Formula  Space group  Case  Functional  Remark  Volume [Å³/atom]  experiment
fcc In  -  -  DFT-PBE  -  28  In (I4/mmm): volume = 26.02 Å³/atom (diffraction)
Li4MgGeO4  C2/m  under 2.5 GPa pressure  DFT-PBEsol  -  9  -
Rh2PtNi  P3m1  -  DFT-PBEsol  -  13  -
Cs3ScCl6  Fm-3m  -  SCAN  -  37  volume = 34.44 Å³/atom (293 K, diffraction)
Fe5Pt3  Im-3m  -  MACE-MPA-0 (machine-learned potential)  -  14  -
NiAs-type CrSb  P6_3/mmc  under 10 GPa pressure  DFT (LDA)  -  17  CrSb (P63/mmc) at ambient pressure: volume = 19.88 Å³/atom (diffraction)
FeNiAgPb  P4mm  -  DFT-PBEsol  -  16  -
4H-SiC  -  +0.8% (0001) biaxial strain  RPBE  -  11  unstrained SiC (R3m): volume = 10.36 Å³/atom (diffraction)
Na4MnN2S  P4/mmm  under 1.5 GPa pressure  DFT-r2SCAN  -  15  -
HfCoNiSi2  I-4m2  +1.2% biaxial strain in the (110) plane  DFT-PBEsol  -  13  -
LaYO3  P-3m1  +1.5% (0001) biaxial strain  DFT-PBEsol  -  15  -
Mn2SbBi  Amm2  -  DFT-PBE  -  20  -
Fe3Ni2  P4/mmm  -  EAM (force field)  doubtful: it relaxed to a cell whose proportions differ from the given one's by over 8%  11  -
HfMo2TiO8  P2/m  +1% uniaxial strain along [001]  DFT-PBEsol  -  11  -
TiMoSi4  Amm2  +2.4% (100) biaxial strain  SevenNet-l3i5 (machine-learned potential)  -  14  -
CdZnO2  P-4m2  +0.75% uniaxial strain along [100]  DFT-PBEsol  -  14  -
ordered Cd0.25Zn0.75O  Pm  +1.5% (001) biaxial strain  PET-MAD-S 1.6 (machine-learned potential)  -  13  -
bct Sn  I4/mmm  -  SCAN  -  27  volume = 29.51 Å³/atom (diffraction)
Fe2Pt3Mn3  P4mm  -  DFT-PBEsol  doubtful  13  -
CoSi2  P6/mmm  under 4 GPa pressure  GFN1-xTB (tight binding)  -  13  CoSi2 (Fm-3m) at ambient pressure: volume = 12.87 Å³/atom (diffraction)
HfNbC2  C2/c  -  PET-OMat-S (machine-learned potential)  -  12  -
LuMn4Al8  I4/mmm  -  DFT-PBEsol  -  14  -
α-WSi2  -  -2.25% (100) biaxial strain  DFT-PBE  -  13  unstrained WSi2 (I4/mmm): volume = 13.48 Å³/atom (diffraction)
WZ AlAs  -  -  CHGNet 0.3.0 (machine-learned potential)  -  24  AlAs (F-43m): volume = 22.67 Å³/atom (diffraction)